Computed values

Crystal	Symmetry	System	Method	Remark	Result	experimental value
InAl5P6	P3m1	neutral missing Al atom (site 1 of 5), supercell size: 48 atoms	HSE	-	calculated widest gap near the Fermi level 1.521 eV; calculated gap between filled and empty levels 0.000 eV	-
chalcopyrite AGSe	I-42d	(110)-oriented surface, 6.4 Å thick	GGA-PBEsol	-	calculated smallest direct gap 1.377 eV	bulk AgGaSe2 (I-42d): band gap 1.8 eV (powder, optical band gap)
MnBi2Se4	P-1	neutral missing Se atom (site 3 of 4), supercell size: 28 atoms	GGA-PBE	not the ground state	net spin moment of the cell 20 μB; largest spin moment on one atom 4.623 μB	-
galena (lead(II) sulfide)	-	substitutional P on the S site, substitution level 1/16	r²SCAN	-	substitution energy 2.02 eV	-
Hf3ZrSSe7	Cm	sheet, 1 layer	PW91	-	ionization energy 5.54 eV	-
Ti5Si3C	P63/mcm	neutral Si on the C site, 36-site supercell, all Δμ = 0 relative to the elemental phases	GGA-PBEsol	-	formation energy 1.49 eV	-
2H-MoSe2	P63/mmc	Cr substituting for Mo, 1 in 8	GGA-PBE	doubtful: it includes the strain energy of another functional's geometry	substitution energy 0.78 eV	-
beta-brass (CuZn)	Pm-3m	(110) surface, 12.5 Å film	LDA	doubtful	density of states within about 0.2 eV of the Fermi level 0.327 states/eV per atom	-
Ag3Sn	-	film with its surfaces parallel to the (100) planes, approx. thickness 7 Å, Pd instead of the outermost Ag	GGA-PBEsol	doubtful	density of states within about 0.2 eV of the Fermi level 0.383 states/eV per atom	-
beta-silicon nitride	-	(0001)-oriented surface, 5.9 Å thick	GGA-PBE	-	ionization energy 6.14 eV	-
In3PAsSb	P3m1	(11-20)-oriented surface, 8.9 Å thick	HSEsol	-	electron affinity 3.95 eV	-
W4S3O5	-	neutral O vacancy (site 3 of 4) in a sheet, 36-atom cell	GGA-PBEsol	-	height between the outermost atoms 3.398 Å; mean outward shift of the defect site's first shell of neighbours -0.001 Å; largest shift of a host atom 0.058 Å	-
ordered Mg0.25Zn0.75O	P3m1	substitutional Li on the Mg site (site 1 of 2), dopant: Li, 16.7%	GGA-PBEsol	-	lattice constant a 3.239 Å; lattice constant c 20.74 Å; mean distance from the doped site to its 4 nearest neighbours 1.979 Å; change in volume per atom -0.659 %	-
magnesium selenide	-	film with its surfaces parallel to the (11-20) planes, roughly 8 angstroms thick	HSE	-	calculated smallest direct gap 3.859 eV	-
B1 potassium fluoride	-	(110)-oriented surface, 3.8 Å thick	PBE+D3(BJ)	-	ionization energy 5.81 eV	KF (Fm-3m): ionisation energy 10.44 eV (photoelectric threshold)
Cd2PI	P3m1	(11-20)-oriented surface, 10.9 Å thick	HSE06@PBE	-	calculated smallest direct gap 1.748 eV	-
Fe2Pt8CoNi5	I-42m	-	EAM (force field)	-	shear modulus (Hill average) 58.19 GPa; Young's modulus (Hill average) 159.8 GPa; highest zone-centre vibration of the computed cell 257.1 cm⁻¹; energy of mixing from FePt4Ni3 and FePt4Co3 in the P-4m2 structure 0.711 meV/atom; Poisson's ratio (Hill average) 0.373; longitudinal speed of sound in a polycrystal 4.171 km/s	-
Cd4S2SeTe	Cm	(010) surface, 6.4 Å film	GGA-PBEsol	-	surface energy 0.31 J/m²	-
AuCuSn2	P-3m1	(11-20)-oriented surface, 4.2 Å thick	GGA-PBE	-	density of states within about 0.2 eV of the Fermi level 0.598 states/eV per atom	-
GaAlNAs	P3m1	neutral Al on the Ga site, 36-site supercell, all Δμ = 0 relative to the elemental phases	SevenNet-l3i5 (machine-learned potential)	-	formation energy -0.73 eV	-
ordered Sn0.2Si0.8C	R3m	-	HSE	-	calculated widest gap near the Fermi level 1.562 eV; calculated gap between filled and empty levels 1.562 eV	-
Mg4HfTiO8	C2/m	neutral H interstitial, supercell size: 28 atoms	r²SCAN	doubtful	net spin moment of the cell 1 μB; largest spin moment on one atom 0.341 μB	-
CdZn3SSe3	R3m	-	LDA	-	lattice constant a 7.910 Å; lattice constant c 9.729 Å	-
TiSi	Cmmm	-	GGA-PBE	-	density of states within about 0.2 eV of the Fermi level 0.534 states/eV per atom	-
CoAgAl2	P4/mmm	neutral Al-on-Co antisite, under -2.4% of biaxial strain in the (001) plane (on the ordered crystal's own axes), 32-atom cell, from the pure elements	MACE-MPA-0 (machine-learned potential)	-	formation energy 1.75 eV	-
Li2CoAlO4	C2/m	-	PET-OMat-S+D3(BJ) (machine-learned potential)	-	volume 7.9 Å³ per atom	-
MnNiF4	Cmmm	-	PBE0	doubtful	calculated widest gap near the Fermi level 4.982 eV	-
Cd4As2S	P3m1	(11-20)-oriented surface, 4.4 Å thick	r²SCAN	-	electron affinity 3.34 eV	-
ordered In0.5Ga0.5Se	P63mc	-	PET-OMAD-S+D3(BJ) (machine-learned potential)	-	lowest optical phonon at the zone centre (negative if imaginary) 20.38 cm⁻¹	-
chalcopyrite cadmium germanium phosphide	-	substitutional Mg on the Cd site, substitution level 1/8	PBEsol+D3	-	calculated widest gap near the Fermi level 0.998 eV; calculated gap between filled and empty levels 0.998 eV	undoped CdGeP2 (I-42d): band gap 1.7 eV (single crystal, absorption edge and electroreflectance)
rutile germania	P42/mnm	(101)-oriented surface, 12.1 Å thick	HSE06@PBE	-	ionization energy 8.65 eV	-
scheelite-type silver perrhenate	-	(001)-oriented surface, 5.7 Å thick	GGA-PBEsol	-	ionization energy 7.06 eV	-